Computed values

formula; symmetry; system; method; remark; result; experiment
rock-salt LuSe; -; (110) face, 11.9 Å slab; PBE; -; specific surface energy 0.79 J/m²; -
In1 O3 W1; Pm-3m; -; LDA; -; volume per atom 12.2 Å3/atom; -
Sr2VO4; -; (001) film, about 13 Å thick, with Ba for the outermost Sr; PBEsol; -; net magnetization 0.11 μB/atom; -
MgRh6P4; P-6m2; O substituting for P (9-fold site), 1 in 12; PBE; -; density of states within about 0.4 eV of the Fermi energy 0.404 states/eV per atom; -
cubic perovskite CsCdBr3; Pm-3m; -; r2SCAN; -; calculated band gap Eg 1.40 eV; CsCdBr3 (P63/mmc): optical gap 4.1 eV (experimental value quoted from earlier work)
ceria (CeO2); Fm-3m; -; PBEsol; -; "mean clamped-ion dielectric constant 7.821; orientationally averaged refractive index in the long-wavelength limit 2.797; birefringence Δn (ne − no) 0.000"; electronic permittivity 5.31 (fluorite), refractive index 2.2 (fluorite, infrared)
Janus SnSSe; P3m1; sheet, 2 layers; r2SCAN+rVV10; -; cleavage energy 0.28 J/m²; -
Ti4Al2CN; P-3m1; Si substituting for Al, 1 in 8; PBEsol; -; "unit-cell parameter a 2.998 Å; lattice parameter c 13.47 Å; average distance from the dopant site to its 12 nearest neighbors 2.888 Å; relative change in volume per atom -1.053 %"; -
Hf1 N1; Immm; -; PBEsol; -; "unit-cell parameter a 3.172 Å; cell parameter along the b axis 3.176 Å; lattice parameter c 4.492 Å; volumetric mass density 14.12 g cm⁻³; mean nearest-neighbor separation 2.244 Å; average distance d_avg from Hf to the 6 nearest atoms 2.245 Å"; Hf1 N1 (Fm-3m): density 14 g/cm³ (theoretical density)
Ba1 Si2; -; (11-20) slab, ~10 Å thick; LDA; -; "unit-cell parameter a 4.976 Å; cell parameter along the b axis 7.029 Å; mean nearest-neighbor separation 2.700 Å; thickness between the outermost atoms 8.652 Å"; -
Ag5 Cu1 Sn2; Pmm2; -; PBE; -; density of states within about 0.4 eV of the Fermi energy 0.277 states/eV per atom; -
Nb1 S1 Se1; P-6m2; -; PBE+D3(BJ); -; "unit-cell parameter a 3.361 Å; lattice parameter c 23.80 Å"; -
C1 O1 Sc2; R-3m; (10-10) face, 3.7 Å slab; r2SCAN; -; specific surface energy 2.36 J/m²; -
Fe1 Sb1; P6_3/mmc; (11-20) face, 8.0 Å slab; PBEsol; -; net magnetization 1.00 μB/atom; -
Al1 Ga1 N2; P3m1; zinc atom occupying a gallium lattice site (site 2 of 4), Zn doping level: 25%; PBE; -; "unit-cell parameter a 3.170 Å; lattice parameter c 20.66 Å; average distance from the dopant site to its 4 nearest neighbors 2.005 Å; relative change in volume per atom 0.364 %"; -
Al3NPAs; P3m1; (11-20) surface, 5.5 Å film; PBEsol; -; specific surface energy 0.65 J/m²; -
orthorhombic perovskite SrZrO3; Pnma; (001) face, 5.8 Å slab; PBEsol; -; "mean nearest-neighbor separation 2.082 Å; height difference between the highest and lowest nuclei in the film 4.720 Å; min. internuclear distance 1.935 Å"; -
Ga1 In1 P1 Sb1; R3m; (11-20) face, 6.4 Å slab; PBE; -; "mean nearest-neighbor separation 2.537 Å; height difference between the highest and lowest nuclei in the film 5.243 Å; min. internuclear distance 2.402 Å"; -
Al1 Sb1; I-4m2; (100) face, 5.5 Å slab; PBE; -; WF 4.13 eV; Al1 Sb1 (zincblende, F-43m): work function 4.86 eV
Pb3 S3 Se1 Sn3 Te2; Cm; neutral sulfur vacancy (site 1 of 2), 36-atom host supercell; PBEsol; -; "mean outward displacement of first-shell atoms from the defect site -0.094 Å; largest host-atom relaxation distance 0.218 Å"; -
B4 Mo1; Immm; (110) face, 7.6 Å slab; LDA; -; WF 5.31 eV; -
Mo1 O6 W1; P4mm; neutral molybdenum vacancy, 32-atom supercell, elemental reference states; PBEsol; doubtful; E_form 17.69 eV; -
Mg1 O3 Zn2; Cm; neutral oxygen vacancy (site 4 of 6), 36-atom host supercell; PBEsol; -; "calculated largest spacing between adjacent energy levels near the Fermi level 1.933 eV; calculated energy of the lowest unoccupied state relative to the highest occupied state 1.933 eV"; Mg1 O3 Zn2 (alloy, P63mc): band gap 3.99 eV (film, optical transmission)
Bi2 Sb2 Se3 Te3; Cm; (010) face, 6.3 Å slab; PBE; -; "mean nearest-neighbor separation 2.759 Å; height difference between the highest and lowest nuclei in the film 6.569 Å; min. internuclear distance 2.483 Å"; -
Ge1 O6 Sn1 Zn2; R3; -; PBE; -; enthalpy of formation -1.51 eV per atom; -
Bi1 I2 S2 Sb1; Pmn2_1; freestanding sheet, 1-layer-thick film; PBE+D3(BJ); -; calculated Eg^dir 1.637 eV; -
rutile VO2; P42/mnm; (100) surface, 11.4 Å film; LDA; doubtful: it includes the strain energy of another functional's geometry; specific surface energy 1.05 J/m²; -
R8 Ge; R-3; neutral monovacancy (site 1 of 2), +1% biaxial (0001) strain, 32-atom supercell, elemental reference states; Tersoff (force field); -; E_form 2.24 eV; -
Al2 Ga3 In1 Sb6; Cm; (010) face, 6.6 Å slab; HSE03; -; electron affinity χ 4.57 eV; -
Ge4S7Se; P3m1; P substituting for S (site 2 of 7), 3.57% P; PBEsol+D3; -; calculated energy of the lowest unoccupied state relative to the highest occupied state 0.000 eV; -
Al1 As2 Ga1; P1; neutral gallium vacancy (site 3 of 3), 36-atom host supercell; PBEsol; -; "mean outward displacement of first-shell atoms from the defect site -0.273 Å; largest host-atom relaxation distance 0.301 Å"; -
Al1 Si1 Y1; Cmcm; neutral silicon vacancy, 36-atom host supercell; PBE; -; "mean outward displacement of first-shell atoms from the defect site -0.015 Å; largest host-atom relaxation distance 0.069 Å"; -